DFT results

Formula; Symmetry; System; Theory; Result; experiment
C5H12O4; I-4; at 6 GPa; HSE06+D3; "lattice constant a 5.826 Å; cell length c 7.658 Å; mass per unit volume 1.739 g/cm3; average nearest-neighbor distance 1.071 Å; d_min(O–first shell) 0.991 Å; longest center-to-vertex distance in the O coordination polyhedron 0.991 Å"; C5H12O4 (I-4) at ambient pressure: a = 6.087, c = 8.496 Å (15 K, diffraction)
PbSb₂O₆; P3̄1m; -; PBEsol; "lattice constant a 5.334 Å; cell length c 5.366 Å; mass per unit volume 6.866 g/cm3; average nearest-neighbor distance 2.070 Å; d_min(Pb–first shell) 2.555 Å; longest center-to-vertex distance in the Pb coordination polyhedron 2.555 Å"; a = 5.3, c = 5.37 Å (PbSb2O6 type)
Na2AgTlF6; R3; at 2.5 GPa; HSE06; "lattice constant a 5.806 Å; cell length c 15.05 Å; mass per unit volume 5.356 g/cm3; average nearest-neighbor distance 2.195 Å; d_min(Tl–first shell) 2.140 Å; longest center-to-vertex distance in the Tl coordination polyhedron 2.191 Å"; -
cubic perovskite BaBiO₃; -; at 8 gigapascals; r²SCAN; "lattice constant a 4.291 Å; mass per unit volume 8.285 g/cm3; average nearest-neighbor distance 2.323 Å; d_min(O–first shell) 2.146 Å; longest center-to-vertex distance in the O coordination polyhedron 2.146 Å; ΔV/V -5.595 %"; BaBiO3 (orthorhombic) at ambient pressure: density 7.88 g/cm³
Pt₂CoNiAl₆; Pm; biaxially strained by +3% in the (001) plane; r²SCAN; "lattice constant a 5.206 Å; b-axis length 4.219 Å; cell length c 6.952 Å; mass per unit volume 7.283 g/cm3; average nearest-neighbor distance 2.462 Å; d_min(Pt–first shell) 2.514 Å"; -
ZnN6; C2; +2.4% biaxial strain in the (010) plane; HSE06; "lattice constant a 11.44 Å; b-axis length 5.636 Å; cell length c 7.407 Å; mass per unit volume 2.314 g/cm3; average nearest-neighbor distance 1.281 Å; d_min(N–first shell) 1.134 Å"; -
C2H3AuClN; P21/m; at 1 GPa; r2SCAN+D3(BJ); "lattice constant a 3.781 Å; b-axis length 6.013 Å; cell length c 9.041 Å; mass per unit volume 4.423 g/cm3; average nearest-neighbor distance 1.358 Å; d_min(Cl–first shell) 2.282 Å"; -
Ba4SiGe3; Cm; +0.8% uniaxial strain along [010]; r²SCAN; "lattice constant a 10.14 Å; b-axis length 8.617 Å; cell length c 6.534 Å; mass per unit volume 5.019 g/cm3; average nearest-neighbor distance 3.019 Å; d_min(Ge–first shell) 2.577 Å"; -
PtPd5As; P4/mmm; -; r²SCAN; "lattice constant a 3.960 Å; cell length c 7.011 Å; mass per unit volume 12.12 g/cm3; average nearest-neighbor distance 2.570 Å; d_min(As–first shell) 2.479 Å; longest center-to-vertex distance in the As coordination polyhedron 2.479 Å"; -
V4IrNi3; R-3m; -; PBEsol; "lattice constant a 4.107 Å; cell length c 20.14 Å; mass per unit volume 9.688 g/cm3; average nearest-neighbor distance 2.390 Å; d_min(Ir–first shell) 2.611 Å; longest center-to-vertex distance in the Ir coordination polyhedron 2.729 Å"; -
Pt3Si; C2/m; -2% biaxial strain in the (100) plane; r²SCAN; "lattice constant a 7.737 Å; b-axis length 7.703 Å; cell length c 5.281 Å; mass per unit volume 17.37 g/cm3; average nearest-neighbor distance 2.371 Å; d_min(Si–first shell) 2.325 Å"; "Pt3Si (C2/m): a = 7.724, b = 7.767, c = 5.39 Å (on the paper's own axes); unstrained Pt3Si (α, low-temperature, GePt3 type, C2/m): density 17.56 g/cm³"
Pb₂HgSeTe₂; I4/mmm; -; PBEsol; "lattice constant a 4.506 Å; cell length c 18.00 Å; mass per unit volume 8.622 g/cm3; average nearest-neighbor distance 2.836 Å"; -
Sc₂S₂Se; R3̄m; -; r2SCAN+D3(BJ); "lattice constant a 3.776 Å; cell length c 27.05 Å; mass per unit volume 3.474 g/cm3; average nearest-neighbor distance 2.549 Å"; -
Mg3Ni2PdGa3; P-6; -; r²SCAN; "lattice constant a 7.177 Å; cell length c 3.013 Å; mass per unit volume 6.249 g/cm3; average nearest-neighbor distance 2.581 Å; d_min(Ga–first shell) 2.507 Å; longest center-to-vertex distance in the Ga coordination polyhedron 3.013 Å"; -
S₂As₂O₉; P2₁/c; at 0.5 gigapascals; r2SCAN+D3(BJ); "lattice constant a 6.661 Å; b-axis length 6.537 Å; cell length c 16.08 Å; mass per unit volume 3.401 g/cm3; average nearest-neighbor distance 1.541 Å; d_min(O–first shell) 1.432 Å"; -
TiNi₂Si₃; R3m; at 3 gigapascals; r²SCAN; "lattice constant a 3.812 Å; cell length c 19.15 Å; mass per unit volume 5.155 g/cm3; average nearest-neighbor distance 2.329 Å; d_min(Si–first shell) 2.304 Å; longest center-to-vertex distance in the Si coordination polyhedron 2.735 Å"; -
Co3PdTe8; C2/m; +0.8% uniaxial strain along [010]; r²SCAN; "lattice constant a 11.12 Å; b-axis length 7.744 Å; cell length c 8.643 Å; mass per unit volume 7.573 g/cm3; average nearest-neighbor distance 2.560 Å; d_min(Co–first shell) 2.543 Å"; -
Hf₂S₂SeTe; Cm; at 1 gigapascals; r2SCAN+D3(BJ); "lattice constant a 13.74 Å; b-axis length 3.720 Å; cell length c 6.415 Å; mass per unit volume 7.053 g/cm3; average nearest-neighbor distance 2.599 Å; d_min(Te–first shell) 2.863 Å"; -
CdZnSSe; R3m; -; HSE06; "lattice constant a 4.079 Å; cell length c 40.42 Å; mass per unit volume 4.941 g/cm3; average nearest-neighbor distance 2.449 Å"; -
MoW₃NiSi₇; Pmm2; -; PBEsol; "lattice constant a 3.239 Å; b-axis length 8.414 Å; cell length c 6.599 Å; mass per unit volume 8.335 g/cm3; average nearest-neighbor distance 2.446 Å"; -
Sr3Zn4Si2; C2/m; at 6 GPa; r²SCAN; "lattice constant a 11.14 Å; b-axis length 4.237 Å; cell length c 8.532 Å; mass per unit volume 4.927 g/cm3; average nearest-neighbor distance 2.689 Å; d_min(Si–first shell) 2.431 Å"; -
InMgSb; R3m; -; r²SCAN; "lattice constant a 4.446 Å; cell length c 29.09 Å; mass per unit volume 5.220 g/cm3; average nearest-neighbor distance 2.970 Å; d_min(Sb–first shell) 2.931 Å; longest center-to-vertex distance in the Sb coordination polyhedron 3.185 Å"; -
UCoAl₄; P6̄2m; -; PBEsol; "lattice constant a 9.043 Å; cell length c 4.060 Å; mass per unit volume 7.016 g/cm3; average nearest-neighbor distance 2.532 Å; d_min(Co–first shell) 2.328 Å; longest center-to-vertex distance in the Co coordination polyhedron 2.737 Å"; a = 9.161, c = 4.114 Å (293 K, diffraction)
orthorhombic Cr₃C₂; -; at 3 gigapascals; r²SCAN; "lattice constant a 5.423 Å; b-axis length 2.779 Å; cell length c 11.35 Å; mass per unit volume 6.990 g/cm3; average nearest-neighbor distance 1.997 Å; d_min(Cr–first shell) 1.982 Å"; "Cr3C2 (Pnma): a = 5.533, b = 2.829, c = 11.472 Å (diffraction, on the paper's own axes); Cr3C2 (orthorhombic, Pnma) at ambient pressure: density 6.6 g/cm³"
C5H9NO6S; P-1; -1.5% uniaxial strain along [001]; HSE06+D3; "lattice constant a 5.666 Å; b-axis length 8.931 Å; cell length c 9.476 Å; mass per unit volume 1.651 g/cm3; average nearest-neighbor distance 1.135 Å; d_min(H–first shell) 1.016 Å"; C5H9NO6S (P-1): a = 5.666, b = 9.015, c = 9.775 Å (295 K, X-ray diffraction, on the paper's own axes)
Ba₂Ag₂S₂Se; C2/m; -; r²SCAN; "lattice constant a 14.88 Å; b-axis length 4.458 Å; cell length c 6.310 Å; mass per unit volume 5.268 g/cm3; average nearest-neighbor distance 2.730 Å; conventional-cell β 107.5 °"; -
Sc₃Hf₂N₄; R3̄m; [0001] axis strained uniaxially by +0.5%; r²SCAN; "lattice constant a 3.196 Å; cell length c 39.57 Å; mass per unit volume 7.799 g/cm3; average nearest-neighbor distance 2.242 Å; d_min(Sc–first shell) 2.225 Å; longest center-to-vertex distance in the Sc coordination polyhedron 2.263 Å"; -
Fe₃CoNi₈; C2/m; -; PBEsol; "lattice constant a 8.578 Å; b-axis length 4.911 Å; cell length c 6.036 Å; mass per unit volume 9.092 g/cm3; average nearest-neighbor distance 2.450 Å; conventional-cell β 90.66 °"; -
ordered Mg₀.₅Zn₀.₅O; Pna2₁; -; r²SCAN; "lattice constant a 5.645 Å; b-axis length 6.492 Å; cell length c 5.161 Å; mass per unit volume 4.273 g/cm3; average nearest-neighbor distance 1.964 Å; shortest Zn nearest-neighbor distance 1.977 Å"; -
In2Al4As5Bi; P3m1; -; HSE06; "lattice constant a 4.177 Å; cell length c 20.66 Å; mass per unit volume 4.899 g/cm3; average nearest-neighbor distance 2.516 Å; d_min(Bi–first shell) 2.647 Å; longest center-to-vertex distance in the Bi coordination polyhedron 2.728 Å"; -
Hf₃Ru₂Ni; P4/mmm; -; r²SCAN; "lattice constant a 3.205 Å; cell length c 9.647 Å; mass per unit volume 13.34 g/cm3; average nearest-neighbor distance 2.773 Å"; -
HfSnS₄; C2/m; biaxially strained by +3% in the (100) plane; HSE06+D3; "lattice constant a 13.50 Å; b-axis length 3.731 Å; cell length c 6.541 Å; mass per unit volume 4.850 g/cm3; average nearest-neighbor distance 2.559 Å; d_min(Sn–first shell) 2.565 Å"; -